Pd12AuSn3 (space group P4/mmm), uniaxial strain ∥ [001]: -1%; DFT (r2SCAN); N(E) within ~0.4 eV of E_F: 0.675 states/eV per atom; elastic strain energy: 0.434 meV atom⁻¹; σ (uniaxial, tension positive): -0.836 GPa
Sc2CrPd9 (space group P4/mmm); DFT (PBEsol); N(E) within ~0.4 eV of E_F: 0.845 states/eV per atom; spin polarisation of the electronic states near the Fermi level: 26.34 %; largest local spin magnetic moment μ_spin: 2.675 Bohr magnetons
Al3SbAs2 (space group P-3m1), P3m1 order with 33% unlike pairs; DFT (r2SCAN); N(E) within ~0.4 eV of E_F: 0.282 states/eV per atom; relative energy vs. the P-3m1 ordering with 33% heteroatomic pairs: 2.957 meV atom⁻¹
ordered HfS0.2SeTe0.8 (space group P3m1); TM; N(E) within ~0.4 eV of E_F: 0.233 states/eV per atom
Ba3RuFe2O9 (space group P-3m1); DFT (PBEsol); N(E) within ~0.4 eV of E_F: 0.438 states/eV per atom; spin polarisation of the electronic states near the Fermi level: 27.08 %; largest local spin magnetic moment μ_spin: 2.949 Bohr magnetons
CrBiTe2 (space group R-3m), under 4.5 GPa; hybrid DFT (HSE06); N(E) within ~0.4 eV of E_F: 0.242 states/eV per atom; largest local spin magnetic moment μ_spin: 3.083 Bohr magnetons
NbWS5 (space group P2_1/m), at the lattice parameters of NbWSe5; DFT (LDA); N(E) within ~0.4 eV of E_F: 0.191 states/eV per atom
PtSn2V2S10 (space group P-3m1); DFT (PBEsol) (remark: doubtful: the average over energy may be far from the value at the Fermi level itself, and can even change the other way); N(E) within ~0.4 eV of E_F: 0.366 states/eV per atom
Li2Sn3GeTe6 (space group C2/m); DFT (r2SCAN); N(E) within ~0.4 eV of E_F: 0.338 states/eV per atom
ScHf2Fe9 (space group R-3m); DFT (r2SCAN); N(E) within ~0.4 eV of E_F: 0.552 states/eV per atom; spin polarisation of the electronic states near the Fermi level: -7.57 %; largest local spin magnetic moment μ_spin: 2.473 Bohr magnetons
Ge3NbO8 (space group Cmmm), at the lattice parameters of Hf3NbO8; hybrid DFT (HSE06); N(E) within ~0.4 eV of E_F: 0.135 states/eV per atom
ordered SnZnS1.75Se0.25 (space group P3m1), at the lattice parameters of Pb4Zn4S7Se; r2SCAN+rVV10; N(E) within ~0.4 eV of E_F: 0.218 states/eV per atom
Fe5Co6Ga (space group Cmmm); hybrid DFT (HSE06); N(E) within ~0.4 eV of E_F: 0.135 states/eV per atom; spin polarisation of the electronic states near the Fermi level: 80.07 %; largest local spin magnetic moment μ_spin: 3.244 Bohr magnetons
MgMnRu4Ga2 (space group P4/mmm), P4/mmm-type order, 100% pairs of dissimilar atoms; DFT (PBEsol); N(E) within ~0.4 eV of E_F: 0.865 states/eV per atom; spin polarisation of the electronic states near the Fermi level: 11.39 %; largest local spin magnetic moment μ_spin: 2.480 Bohr magnetons
YCu2Sc2Te2O4 (space group I4/mmm); SG4; N(E) within ~0.4 eV of E_F: 0.137 states/eV per atom
UAs2 (space group Pnma), +1.2% biaxial strain in the (100) plane; hybrid DFT (HSE06); N(E) within ~0.4 eV of E_F: 0.124 states/eV per atom; spin polarisation of the electronic states near the Fermi level: 37.46 %; largest local spin magnetic moment μ_spin: 1.904 Bohr magnetons; vs expt.: unstrained UAs2 (P4/nmm): ordered moment 1.61 μB (for U)
ordered Sn1.5Si2.5GeC3 (space group P3m1); TM; N(E) within ~0.4 eV of E_F: 0.140 states/eV per atom
ordered Ba0.5Ca0.5Cu4P2 (space group C2/m), under biaxial strain of +0.75% in the (100) plane; DFT (PBEsol); N(E) within ~0.4 eV of E_F: 0.351 states/eV per atom; elastic strain energy: 0.729 meV atom⁻¹; mean in-plane stress σ_∥ (positive = tensile): 1.158 GPa
AlB5N3P3 (space group Amm2); OFR2 (remark: doubtful); N(E) within ~0.4 eV of E_F: 0.186 states/eV per atom
Ti5Cu6Al (space group Immm); hybrid DFT (HSE06); N(E) within ~0.4 eV of E_F: 0.454 states/eV per atom; spin polarisation of the electronic states near the Fermi level: -3.21 %; largest local spin magnetic moment μ_spin: 1.121 Bohr magnetons
Sc6Pd2Ga3Sn (space group I4mm); DFT (r2SCAN); N(E) within ~0.4 eV of E_F: 0.642 states/eV per atom
Mn5FeC2 (space group Pmn2_1), under 6 GPa; LAK; N(E) within ~0.4 eV of E_F: 1.072 states/eV per atom
In3NAsSb (space group Cm), Cm-type order, 33% pairs of dissimilar atoms; BEEF-vdW; N(E) within ~0.4 eV of E_F: 0.191 states/eV per atom
Sc4CSeS2 (space group Cmme); r2SCAN+D3(BJ)-ATM; N(E) within ~0.4 eV of E_F: 0.350 states/eV per atom; total-energy difference E − E(ordered I4/mmm): 13.60 meV atom⁻¹
CaLa3Pt2Si2 (space group Cm); DFT (r2SCAN); N(E) within ~0.4 eV of E_F: 0.698 states/eV per atom; total-energy difference E − E(ordered Pm): 4.753 meV atom⁻¹
Pd2AlSn (space group P2_1/c), uniaxial strain ∥ [001]: -0.8%; DFT (PBEsol); N(E) within ~0.4 eV of E_F: 0.278 states/eV per atom; elastic strain energy: 0.260 meV atom⁻¹; σ (uniaxial, tension positive): -0.777 GPa
Ag2InSbSe4 (space group Cmme); hybrid DFT (HSE06); N(E) within ~0.4 eV of E_F: 0.148 states/eV per atom
HfGa2-type TiAl2, (001)-plane biaxial strain: +1.5%, cell clamped out of plane; rMS-RPBEl; N(E) within ~0.4 eV of E_F: 0.445 states/eV per atom
Hf2ZrPd4Ge2Si2 (space group Immm); DFT (LDA); N(E) within ~0.4 eV of E_F: 0.338 states/eV per atom
Ba2AgB2O6 (space group C2/m); MVS; N(E) within ~0.4 eV of E_F: 0.116 states/eV per atom
HfZrVS6 (space group Cm), non-spin-polarized; r2SCAN+D3(BJ); N(E) within ~0.4 eV of E_F: 0.607 states/eV per atom; total energy referenced to the ferromagnetically initialised calculation: 334.9 meV per V atom
Ca2Ag (space group Pnma); DFT (r2SCAN); N(E) within ~0.4 eV of E_F: 0.742 states/eV per atom; total energy with respect to the I4/mcm structure: 11.62 meV atom⁻¹